{"formula": "ZrTaNb2N4", "sg": "P3m1", "xc": "r²SCAN", "formation energy [eV per atom]": -1.46}
{"formula": "HfSnS4", "sg": "P-3m1", "case": "+1.6% biaxial strain in the (0001) plane", "xc": "LDA", "calculated smallest direct gap [eV]": 1.528}
{"formula": "monoclinic WMoZn6N8", "sg": "No. 6", "case": "+1% isotropic strain within the (010) plane", "xc": "GGA-PBEsol", "remark": "doubtful", "electron effective mass [electron masses]": 1.53}
{"formula": "orthorhombic HgCuAgI4", "sg": "No. 16", "xc": "GGA-PBE", "longest distance from Ag to its first shell of neighbours [Å]": 2.860}
{"formula": "InGaP2", "sg": "P3m1", "measured": "InGaP2 (alloy, F-43m): band gap 1.9 eV (295 K)", "xc": "HSE", "calculated band gap [eV]": 1.36}
{"formula": "AgSn2SbBr8", "sg": "P4mm", "xc": "LDA", "calculated band gap [eV]": 0.00}
{"formula": "wurtzite AlP", "sg": "No. 186", "measured": "AlP (F-43m): band gap 2.45 eV (300 K, indirect absorption edge)", "xc": "GW (G0W0 from LDA)", "calculated band gap [eV]": 2.77}
{"formula": "trigonal ordered HfS0.5Se1.5", "sg": "No. 156", "case": "uniaxial strain ∥ [11-20]: -1.2%", "xc": "PBE+D3(BJ)", "lattice constant a [Å]": 3.682, "lattice constant c [Å]": 12.03, "density [g/cm³]": 7.418, "mean distance to the nearest neighbour [Å]": 2.616, "shortest distance from Se to its first shell of neighbours [Å]": 2.654, "longest distance from Se to its first shell of neighbours [Å]": 2.679}
{"formula": "orthorhombic Al4MoTi", "sg": "No. 38", "xc": "GGA-PBE", "density of states within about 0.2 eV of the Fermi level [states/eV per atom]": 0.659}
{"formula": "delta-WN", "xc": "AM05", "density of states within about 0.2 eV of the Fermi level [states/eV per atom]": 0.524, "mean Fermi velocity [10⁵ m/s]": 6.984}
{"formula": "trigonal SnSi5C3Ge3", "sg": "No. 156", "xc": "PET-MAD-S 1.6 (machine-learned potential)", "elastic constant C44 [GPa]": 48.48}
{"formula": "trigonal ordered Ge0.375Si0.625", "sg": "No. 156", "case": "-1% isotropic strain within the (0001) plane", "xc": "GGA-PBEsol", "energy relative to the unstrained cell [meV/atom]": 2.880, "mean in-plane stress, positive in tension [GPa]": -2.184}
{"formula": "tetragonal NbAlPb2O6", "sg": "No. 123", "xc": "GGA-PBE", "density [g/cm³]": 8.355, "mean distance to the nearest neighbour [Å]": 2.107, "lattice constant a [Å]": 3.984, "lattice constant c [Å]": 7.891, "mean distance from the Al site to its 6 nearest neighbours [Å]": 1.978}
{"formula": "Li8WO6", "sg": "R-3", "case": "-1.5% biaxial strain in the (0001) plane", "xc": "MACE-MPA-0 (machine-learned potential)", "energy relative to the unstrained cell [meV/atom]": 2.712, "mean in-plane stress, positive in tension [GPa]": -3.232}
{"formula": "3C-SiC", "sg": "No. 216", "measured": "volume 10.35 Å³/atom (diffraction)", "xc": "SCAN", "volume [Å³ per atom]": 10.4}
{"formula": "monoclinic ordered Mg0.375Zn0.625O", "sg": "No. 6", "xc": "rigid-ion Morse (force field)", "volume [Å³ per atom]": 11.8}
{"formula": "tetragonal SbCoO3", "sg": "No. 99", "case": "at a pressure of 6 GPa", "xc": "r²SCAN", "density of states within about 0.2 eV of the Fermi level [states/eV per atom]": 0.105}
{"formula": "Pb3Se2Te", "sg": "P-3m1", "xc": "GGA-PBEsol", "lowest optical phonon at the zone centre (negative if imaginary) [cm⁻¹]": 43.95}
{"formula": "monoclinic ordered MnSe0.5Te0.5", "sg": "No. 8", "case": "-2% isotropic strain within the (010) plane", "xc": "PET-OMat-S (machine-learned potential)", "remark": "doubtful", "energy relative to the unstrained cell [meV/atom]": 3.586, "mean in-plane stress, positive in tension [GPa]": -0.992}
{"formula": "alpha-LiBO2", "case": "at a pressure of 4 GPa", "measured": "LiBO2 (P21/c) at ambient pressure: volume 9.26 Å³/atom (diffraction)", "xc": "PET-OMAD-S (machine-learned potential)", "volume [Å³ per atom]": 8.4}
{"formula": "orthorhombic VCoO4", "sg": "No. 65", "case": "-0.5% isotropic strain within the (010) plane", "xc": "CHGNet 0.3.0 (machine-learned potential)", "volume [Å³ per atom]": 9.8}
{"formula": "monoclinic ordered Sn0.25Si0.75O2", "sg": "No. 5", "xc": "rigid-ion Morse (force field)", "volume [Å³ per atom]": 14.8}
{"formula": "K4BiAsCl12", "sg": "R-3m", "xc": "MACE-MPA-0 (machine-learned potential)", "formation energy [eV per atom]": -1.41}
{"formula": "rhombohedral VHfCN", "sg": "No. 160", "xc": "SCAN", "remark": "doubtful: it includes the strain energy of another functional's geometry", "formation energy [eV per atom]": -1.17}